[CAM-B3LYP] Rb2AuF (Cmcm): V/N = 31.8 Å³ per atom
[DFT (PBEsol)] ScInAl2N4 (P-4m2), at 10 GPa: V/N = 11.9 Å³ per atom
[GFN1-xTB (tight binding)] ordered Ga0.5Al0.5P (P3m1), uniaxial strain ε = +3% along [11-20]: V/N = 22.2 Å³ per atom
[DFT (PBEsol)] RuPSe (P21/c): V/N = 16.0 Å³ per atom
[DFT (PBEsol)] ordered Ge0.375Si0.625 (P-4m2), ε_biax = +2.4% in the (110) plane: V/N = 21.5 Å³ per atom
[PET-OMAD-S (machine-learned potential)] RbAsTe2 (R3m): V/N = 33.1 Å³ per atom
[r2SCAN+SOC] Fr2ZnF5 (P4/mmm), uniaxial strain ε = -2% along [110]: V/N = 22.4 Å³ per atom
[DFT (PBEsol)] aluminium antimonide (AlSb) (P4_2/mnm): V/N = 30.7 Å³ per atom; vs experiment: AlSb (F-43m): volume = 28.86 Å³/atom (diffraction)
[MS0] AgAuIn2Bi2 (F222): V/N = 24.0 Å³ per atom
[PET-OMat-S+D3(BJ) (machine-learned potential)] Ga2Al2BP5 (R3m): V/N = 18.4 Å³ per atom
[DFT (LDA)] CsSrH2F (P4/mmm), P = 1 GPa: V/N = 20.1 Å³ per atom
[rev-vdW-DF2] PbSTe (P6_3mc): V/N = 28.8 Å³ per atom
[MS-B86bl] Nb2Ni4Al3Ge3 (I4/mmm), P = 20 GPa: V/N = 12.2 Å³ per atom
[PET-MAD-S 1.6 (machine-learned potential)] Fr2NaInF6 (Fm-3m): V/N = 18.4 Å³ per atom
[HISS] VMoF6 (R-3), uniaxial strain ε = +2.25% along [11-20]: V/N = 14.5 Å³ per atom
[hybrid DFT (HSE06)] Ta2W5 (I4/mmm): V/N = 16.3 Å³ per atom
[PET-OMAD-S (machine-learned potential)] CdSnAsSb (I212121): V/N = 31.0 Å³ per atom
[vdW-DF3-opt1] FeGa2Si (P6_3/mmc), ε_biax = -2.4% in the (0001) plane: V/N = 13.2 Å³ per atom
[BEEF-vdW] Ga2CO (R-3m): V/N = 11.5 Å³ per atom
[DFT (r2SCAN)] Co3Al2Ge2 (Immm): V/N = 12.7 Å³ per atom
[rVV10] Nb2GaC MAX phase (P63/mmc): V/N = 14.8 Å³ per atom
[r2SCAN+D3(BJ)] Bi2SSe2 (R-3m): V/N = 28.0 Å³ per atom
[MACE-MPA-0 (machine-learned potential)] indium gallium zinc oxide (InGaZnO4) (R3m): V/N = 12.2 Å³ per atom
[MACE-MPA-0 (machine-learned potential)] Y2SiS (C2/m): V/N = 23.2 Å³ per atom